{"compound": "Co9B2Ge4", "space_group": "I-42m", "method": "r2SCAN", "DOS near EF (about ±0.4 eV) [states/eV per atom]": 0.594, "spin polarization near EF [%]": -30.12, "highest spin moment of any atom [μB]": 0.924}
{"compound": "monoclinic Sn6S5", "space_group": "C2/m", "system": "lattice parameters set to Pb6S5 values", "method": "TM", "DOS near EF (about ±0.4 eV) [states/eV per atom]": 0.340}
{"compound": "monoclinic FePtCuNi2", "space_group": "Pm", "system": "ordered Pm structure with 47% unlike-atom pairs", "method": "PBEsol", "DOS near EF (about ±0.4 eV) [states/eV per atom]": 1.165, "spin polarization near EF [%]": -42.95, "highest spin moment of any atom [μB]": 2.706}
{"compound": "Fe5Co6In", "space_group": "Immm", "system": "+1.6% biaxial strain in the (001) plane", "method": "HISS", "DOS near EF (about ±0.4 eV) [states/eV per atom]": 0.176, "spin polarization near EF [%]": 21.91, "highest spin moment of any atom [μB]": 3.347}
{"compound": "monoclinic NbMoRu2Co2", "space_group": "Cm", "method": "OFR2", "DOS near EF (about ±0.4 eV) [states/eV per atom]": 1.075}
{"compound": "orthorhombic Zr3Co4Si4", "space_group": "Immm", "method": "mBEEF", "DOS near EF (about ±0.4 eV) [states/eV per atom]": 0.631}
{"compound": "tetragonal Ir12Co2Ni", "space_group": "I4/m", "system": "biaxially strained by +0.8% in the (001) plane", "method": "rMS-RPBEl", "DOS near EF (about ±0.4 eV) [states/eV per atom]": 1.002, "spin polarization near EF [%]": -0.68, "highest spin moment of any atom [μB]": 1.684}
{"compound": "tetragonal DyPtSb", "space_group": "I-4m2", "system": "at 3 GPa", "method": "PBEsol", "DOS near EF (about ±0.4 eV) [states/eV per atom]": 1.756, "highest spin moment of any atom [μB]": 4.722}
{"compound": "rhombohedral B13C2", "space_group": "R-3m", "method": "LAK", "DOS near EF (about ±0.4 eV) [states/eV per atom]": 0.214}
{"compound": "β-FeB", "space_group": "Pnma", "method": "v2-sregTM", "DOS near EF (about ±0.4 eV) [states/eV per atom]": 0.725, "spin polarization near EF [%]": -55.09, "highest spin moment of any atom [μB]": 1.293, "experimental value": "ordered moment = 1.1 μB (for Fe, 4 K, magnetisation)"}
{"compound": "hexagonal TaMo3Se8", "space_group": "P-6m2", "method": "r2SCAN+D3(BJ)", "DOS near EF (about ±0.4 eV) [states/eV per atom]": 0.195}
{"compound": "tetragonal IrMn", "space_group": "P4/mmm", "system": "+1.5% (001) biaxial strain, out-of-plane dimension fixed", "method": "r2SCAN", "DOS near EF (about ±0.4 eV) [states/eV per atom]": 1.123, "highest spin moment of any atom [μB]": 3.615, "μ_orb of the most magnetic element [μB]": 0.071, "strain-induced change in total energy [meV per atom]": 7.483, "direction-averaged in-plane stress σip (positive for tension) [GPa]": 5.415}
{"compound": "tetragonal Fe4PdPtB4", "space_group": "P4/m", "system": "ISPIN = 1", "method": "HSE06", "DOS near EF (about ±0.4 eV) [states/eV per atom]": 0.424}
{"compound": "cubic Co4CuSe8", "space_group": "F-43m", "method": "vdW-DF3-opt1", "DOS near EF (about ±0.4 eV) [states/eV per atom]": 0.533}
{"compound": "monoclinic Sc3As2Se", "space_group": "C2/m", "system": "Immm ordering", "method": "PBEsol", "DOS near EF (about ±0.4 eV) [states/eV per atom]": 0.329}
{"compound": "hexagonal WN", "space_group": "P63mc", "method": "r2SCAN", "DOS near EF (about ±0.4 eV) [states/eV per atom]": 0.361}
{"compound": "orthorhombic MnPbSb2O8", "space_group": "Cmmm", "system": "lattice parameters set to MnSnSb2O8 values", "method": "HSE06", "DOS near EF (about ±0.4 eV) [states/eV per atom]": 0.110, "spin polarization near EF [%]": 97.77, "highest spin moment of any atom [μB]": 4.340}
{"compound": "rhombohedral Ca4RuO6", "space_group": "R-3c", "system": "uniaxial strain ε = -1.6% along [0001]", "method": "PBEsol", "DOS near EF (about ±0.4 eV) [states/eV per atom]": 0.276, "spin polarization near EF [%]": -74.32, "highest spin moment of any atom [μB]": 1.349, "strain-induced change in total energy [meV per atom]": 2.218, "uniaxial stress (tension positive) [GPa]": -3.522}
{"compound": "TiNb3S8", "space_group": "P-3m1", "method": "TPSS", "DOS near EF (about ±0.4 eV) [states/eV per atom]": 0.505}
{"compound": "monoclinic ordered Ba0.5Ca0.5Cu4P2", "space_group": "C2/m", "system": "biaxially strained by +0.75% in the (100) plane", "method": "r2SCAN", "DOS near EF (about ±0.4 eV) [states/eV per atom]": 0.336, "strain-induced change in total energy [meV per atom]": 0.819, "direction-averaged in-plane stress σip (positive for tension) [GPa]": 1.088}
{"compound": "tetragonal Ni12AlP3", "space_group": "P4/mmm", "system": "biaxially strained by -1.6% in the (100) plane", "method": "HSE06", "DOS near EF (about ±0.4 eV) [states/eV per atom]": 0.390, "strain-induced change in total energy [meV per atom]": 5.660, "direction-averaged in-plane stress σip (positive for tension) [GPa]": -5.507}
{"compound": "tetragonal La3Sc2In2N7", "space_group": "I4/mmm", "method": "PBEsol", "DOS near EF (about ±0.4 eV) [states/eV per atom]": 0.069}
{"compound": "CuAg3Si2Se6", "space_group": "P1", "method": "PBEsol", "DOS near EF (about ±0.4 eV) [states/eV per atom]": 0.153}
{"compound": "orthorhombic ordered NbSe0.5S0.5", "space_group": "Fmm2", "method": "GFN1-xTB (tight binding)", "DOS near EF (about ±0.4 eV) [states/eV per atom]": 1.869}